## Fe5PdNi6 (space group Immm, no. 71)
SevenNet-l3i5 (machine-learned potential) results
volume: 11.6 Å³ per atom

## BaLaFeRuO6 (space group I-4, no. 82)
PBEsol results
remark: doubtful: a missing or small moment may come from starting with too little spin, or none
volume: 12.2 Å³ per atom

## Ag2O (space group Imma, no. 74)
SevenNet-l3i5 (machine-learned potential) results
volume: 17.3 Å³ per atom
lab value: Ag2O (Pn-3m): volume = 17.50 Å³/atom (diffraction)

## rock-salt CaS (space group Fm-3m)
MACE-MPA-0 (machine-learned potential) results
volume: 23.4 Å³ per atom
lab value: volume = 23.03 Å³/atom (diffraction)

## CoCuSb (space group F-43m, no. 216)
optPBE-vdW results
volume: 17.4 Å³ per atom

## AgAl5 (space group P-3m1, no. 164)
r²SCAN results
volume: 16.2 Å³ per atom

## In4GeSb2Se (space group I-42m)
LDA results
volume: 30.7 Å³ per atom

## Nb2CoAl3 (space group R-3m, no. 166)
N12 results
volume: 14.3 Å³ per atom

## Mo3WSe8 (space group Cm, no. 8)
r²SCAN+D3(BJ) results
volume: 20.5 Å³ per atom

## Rh2Pt3Cu2 (space group R3m, no. 160), at 4 GPa
PBEsol results
volume: 13.5 Å³ per atom

## Ga2TeSe (space group Ima2, no. 46), +1.5% biaxial strain in the (001) plane
HSE06 results
volume: 26.4 Å³ per atom

## CI3F (space group Pnma, no. 62), at 1.5 GPa
r²SCAN+D3(BJ) results
volume: 28.6 Å³ per atom

## WSb2 (space group I4/mcm, no. 140)
PBEsol results
volume: 20.6 Å³ per atom

## GdY3Ga4O12 (space group Pm)
PBEsol results
volume: 11.0 Å³ per atom

## Co2Al5 (space group P6_3/mmc, no. 194)
PBEsol results
volume: 13.5 Å³ per atom
lab value: volume = 13.67 Å³/atom (diffraction)

## TaNb2Ni2Al7 (space group Cm, no. 8), -1% biaxial strain in the (100) plane
r²SCAN results
volume: 14.8 Å³ per atom

## Cu8Co (space group I4/mmm, no. 139)
GAM results
volume: 12.5 Å³ per atom

## Sc6CoNi (space group Pmmm, no. 47)
PBEsol results
volume: 19.4 Å³ per atom

## Ag3Ba2SrAsSb2 (space group Amm2, no. 38)
r²SCAN results
volume: 28.6 Å³ per atom

## Sr2LiAuIn4 (space group Amm2, no. 38)
HISS results
volume: 26.0 Å³ per atom

## B-type Sc2O3 (space group C2/m), at 3 GPa
HSE12s results
volume: 10.8 Å³ per atom
lab value: Sc2O3 (Ia-3) at ambient pressure: volume = 11.80 Å³/atom (diffraction)

## γ-ZrH
r²SCAN results
volume: 13.1 Å³ per atom
lab value: volume = 13.01 Å³/atom (diffraction)

## Ga3Al3P4N2 (space group P3m1)
PBEsol+D3(BJ)-ATM results
volume: 16.5 Å³ per atom

## La4ZnNi3O10 (space group P-1, no. 2)
PET-OMat-S (machine-learned potential) results
volume: 13.5 Å³ per atom

## Ta3PdNi2 (space group P4/mmm, no. 123)
MACE-MPA-0 (machine-learned potential) results
volume: 15.0 Å³ per atom

## La5SbBi4 (space group I4/m, no. 87), +1% uniaxial strain along [001]
PET-MAD-S 1.6 (machine-learned potential) results
volume: 36.8 Å³ per atom

## In3GaNPAs2 (space group Cm, no. 8)
PBEsol results
volume: 22.4 Å³ per atom

## Hf4N (space group Cmce), at 5 GPa
PBEsol results
volume: 17.3 Å³ per atom

## Ti2CoPt2Si4 (space group P-3m1, no. 164)
MACE-MPA-0 (machine-learned potential) results
volume: 16.0 Å³ per atom

## C34H28N4 (space group C2/m, no. 12)
LDA results
volume: 8.6 Å³ per atom
lab value: volume = 10.25 Å³/atom (296 K, diffraction)

## V3S (space group I-42m)
r²SCAN+D3(BJ)-ATM results
volume: 12.3 Å³ per atom
lab value: volume = 12.86 Å³/atom (diffraction)

## SnAu2F8 (space group P-1)
r²SCAN+D3(BJ) results
volume: 14.4 Å³ per atom